[DFT-LDA] tetragonal perovskite lead(II) titanate: calculated band-gap energy = 1.52 eV
[rev-vdW-DF2] MoVTe4 (P-6m2): lattice parameter a = 3.559 Å, unit-cell parameter c = 13.78 Å, ρ = 7.223 g/cc, average distance from each atom to its closest neighbor = 2.716 Å, shortest Te nearest-neighbour distance = 2.698 Å, longest center-to-vertex distance in the Te coordination polyhedron = 2.735 Å
[PBE+D3(BJ)] ScPS2Te2 (C2): electron band mass = 0.57 mₑ
[PET-OMat-S (machine-learned potential)] Ti2Pt2GeSi (P-4m2), +0.75% biaxial strain in the (001) plane: atomic volume = 17.6 Å³/atom
[PET-OMAD-S (machine-learned potential)] HfZrTi2N4 (R3m): elastic modulus C44 = 185.8 GPa
[DFT (PBE)] NbRuCo2 (P4/mmm): ρ = 10.01 g/cc, average distance from each atom to its closest neighbor = 2.633 Å, lattice parameter a = 3.731 Å, unit-cell parameter c = 3.717 Å, average nearest-neighbor distance at the 12-coordinate Nb site = 2.635 Å
[DFT (PBE)] PtNiSi2 (Pmn21): atomic volume = 13.9 Å³/atom
[DFT-LDA] InAlN2 (P3m1), -1% [0001] uniaxial strain: atomic volume = 12.5 Å³/atom
[PET-OMat-S (machine-learned potential)] Ir2PtNiSi4 (Amm2): bulk modulus B0 = 200 GPa
[PET-OMAD-S (machine-learned potential)] BaCaSi4 (P2/m): bulk modulus B0 = 58 GPa
[rSCAN] Ag2SnCl6 (P4/mnc): directional harmonic mean hole mass ⟨1/mh*⟩⁻¹ = 2.513 mₑ
[PET-MAD-S 1.6 (machine-learned potential)] antifluorite dilithium oxide, -1% equibiaxial strain in (111): atomic volume = 7.8 Å³/atom [measured: unstrained Li2O (Fm-3m): volume = 8.18 Å³/atom (diffraction)]
[PET-OMat-S (machine-learned potential)] In2GaAlAs3P (Cm), +2.4% biaxial strain in the (001) plane, other dimensions held: strain energy Es = 11.96 meV per atom, mean in-plane stress σ∥ (positive = tensile) = 2.944 GPa
[SevenNet-0 (machine-learned potential)] CaHgOS (P63mc), -1.6% biaxial strain in the (0001) plane: atomic volume = 20.1 Å³/atom
[DFT (PBE)] Tb2Co2NiSi4 (Cmce): lattice parameter a = 5.347 Å, cell parameter along the b axis = 14.31 Å, unit-cell parameter c = 7.041 Å
[DFT-LDA] Sn2Ge2P2IBr, atomically thin sheet (remark: doubtful): electron affinity χ = 4.59 eV
[PW91] TaNb5N6 (P-6m2), +2.4% (0001) biaxial strain, out-of-plane dimension fixed: density of electronic states g(E) within roughly 0.4 eV on either side of the Fermi level = 0.241 states/eV per atom
[EAM (force field)] TiAgAl2 (P4/mmm) (remark: doubtful: it relaxed to a cell whose proportions differ from the given one's by over 8%): elastic modulus C44 = 27.77 GPa, Poisson's ratio (Voigt–Reuss–Hill average) = 0.378, aggregate compressional wave velocity VP = 4.735 km/s, vt (polycrystal) = 2.099 km/s, Debye temperature from elastic wave velocities = 272.9 K
[DFT (r2SCAN)] MoTe4Br, atomically thin sheet: IP = 5.30 eV
[PBE+D3(BJ)] MoVS4 (P-6m2), +1.5% (0001) biaxial strain, out-of-plane dimension fixed: net magnetic moment μ = 0.13 μB/atom
[DFT (PBE)] infinite-layer SrFeO2 (P4/mmm): density of electronic states g(E) within roughly 0.2 eV on either side of the Fermi level = 0.502 states/eV per atom, avg. Fermi velocity vF = 3.198 10⁵ m/s, spin polarisation in the vicinity of the Fermi level = -69.18 %, maximum atom-resolved spin moment = 2.879 μB [measured: ordered moment = 3.6 μB (for Fe, at 10 K, by neutron diffraction, on a powder)]
[DFT (PBEsol)] Ti4CN3 (R-3m): atomic volume = 9.5 Å³/atom
[PET-MAD-S 1.6 (machine-learned potential)] WReO6, atomically thin sheet, biaxial in-plane strain ε = +1.2%: strain energy Es = 4.674 meV per atom, average in-plane stress σ2D (+ tensile, − compressive) = 3.549 N/m
[DFT-LDA] InAl3Sb4 (R3m): enthalpy of formation = -0.16 eV atom⁻¹
[HSE06@PBE] NaLiSe2 (P-6m2): calculated band-gap energy = 1.17 eV
[DFT (PBEsol)] PdNi3Sn4 (Pm), +1% equibiaxial strain in (100): lattice parameter a = 5.867 Å, cell parameter along the b axis = 3.848 Å, unit-cell parameter c = 6.058 Å, ρ = 9.196 g/cc, average distance from each atom to its closest neighbor = 2.554 Å, shortest Sn nearest-neighbour distance = 2.497 Å
[HSE06@PBE] MgZnO2 (I41/amd), +0.5% [100] uniaxial strain: calculated band-gap energy = 3.78 eV [measured: Mg0.5Zn0.5O (alloy): band gap = 4.5 eV (film)]
[DFT (PBEsol)] Ga3Te (Fm-3m) (remark: doubtful): avg. Fermi velocity vF = 8.906 10⁵ m/s
[PET-OMat-S (machine-learned potential)] WMoCo6 (P-6m2): Hill-averaged shear modulus GH = 131.6 GPa, E_VRH = 334.2 GPa, elastic modulus C11 = 432.5 GPa, elastic modulus C12 = 166.0 GPa, elastic modulus C13 = 129.5 GPa, elastic modulus C33 = 461.0 GPa
[DFT (r2SCAN)] Hf3Si3N8 (C2): ρ = 7.485 g/cc, average distance from each atom to its closest neighbor = 1.793 Å, lattice parameter a = 9.278 Å, cell parameter along the b axis = 7.334 Å, unit-cell parameter c = 6.596 Å, angle β between the conventional lattice vectors a and c = 133.7 degrees
[DFT (PBE)] RuCoSi4 (P4/mmm), at 16 GPa: lattice parameter a = 3.643 Å, unit-cell parameter c = 5.829 Å, ρ = 5.848 g/cc, average distance from each atom to its closest neighbor = 2.278 Å, shortest Si nearest-neighbour distance = 2.249 Å, longest center-to-vertex distance in the Si coordination polyhedron = 2.639 Å
[DFT (r2SCAN)] InGaN2 (P3m1), +1.5% equibiaxial strain in (11-20): atomic volume = 13.8 Å³/atom